Computed values

In5NP3As in R3m by revM06 → theoretical band gap 0.69 eV
PtRh in R-3m by r2SCAN+SOC → cell volume per atom 14.5 Å³ per atom
VTa2B4 in Immm, no. 71 by r2SCAN (remark: without LO-TO splitting) → highest optical phonon frequency at Γ 930 cm⁻¹
HgZnTe2 in P3m1, no. 156 by PBEsol → cell volume per atom 31.1 Å³ per atom
InGaZnO4 in R3m, +2% biaxial strain in the (0001) plane by PBEsol+D3(BJ) → theoretical band gap 1.17 eV; vs lab value: unstrained InGaZnO4 (R-3m): band gap 3.27 eV (powder, optical gap)
CsSrCO3F in P-6m2 by PBEsol → electron band mass 0.51 mₑ
MgLu2GeO6 in R3, +2.4% biaxial strain in the (0001) plane, other dimensions held by r2SCAN+SOC → E_strained − E_unstrained 17.38 meV/atom, mean in-plane stress σ∥ (positive = tensile) 9.953 GPa
Zr2InSn in P4/mmm by LDA → mean density of states in a window of roughly ±0.2 eV centred on EF 0.549 states/eV per atom, average Fermi velocity 5.191 10⁵ m/s
CuKO in I4/mmm, no. 139, (001) in-plane biaxial strain of +3% by PBEsol → cell volume per atom 20.1 Å³ per atom; vs lab value: unstrained CuKO (I4/mmm): volume 19.82 Å³/atom (diffraction)
Ac2YTl3Te6 in C2/m by r2SCAN → electron band mass 0.60 mₑ
RbMg4SbBi2 in P4/mmm, no. 123 by SevenNet-l3i5 (machine-learned potential) → single-crystal elastic constant C44 3.08 GPa, Poisson's ratio (Voigt–Reuss–Hill average) 0.363, vL (polycrystal) 2.338 km s⁻¹, vt (polycrystal) 1.086 km s⁻¹, elastic Debye temperature θD 114.0 K
GaMg3N in Pm-3m, no. 221 by r2SCAN → cell volume per atom 15.4 Å³ per atom
LiNaSe2 in P-6m2, no. 187 by HISS (remark: without LO-TO splitting) → highest optical phonon frequency at Γ 288 cm⁻¹
MgHfRuAu in F-43m by PBEsol (remark: without LO-TO splitting) → highest optical phonon frequency at Γ 278 cm⁻¹
chalcopyrite copper indium ditelluride by PET-OMAD-S (machine-learned potential) → mean κ_lat (T = 300 K) 6.628 W/(m K), phonon thermal conductivity perpendicular to the c-axis at 300 K 6.714 W/(m K), lattice thermal conductivity in the c direction at 300 K 6.458 W/(m K), Tr(κL)/3 at 300 K with zero isotopic mass variance 6.712 W/(m K); vs lab value: thermal conductivity 4.9 W/(m K) (chalcopyrite, 300 K), thermal conductivity 4.4 W/(m K) (polycrystal, 98% dense, 300 K, absolute steady-state method)
Fr2MoAgCl6 in Fm-3m by r2SCANh → max. atomic spin moment ms 2.319 Bohr magnetons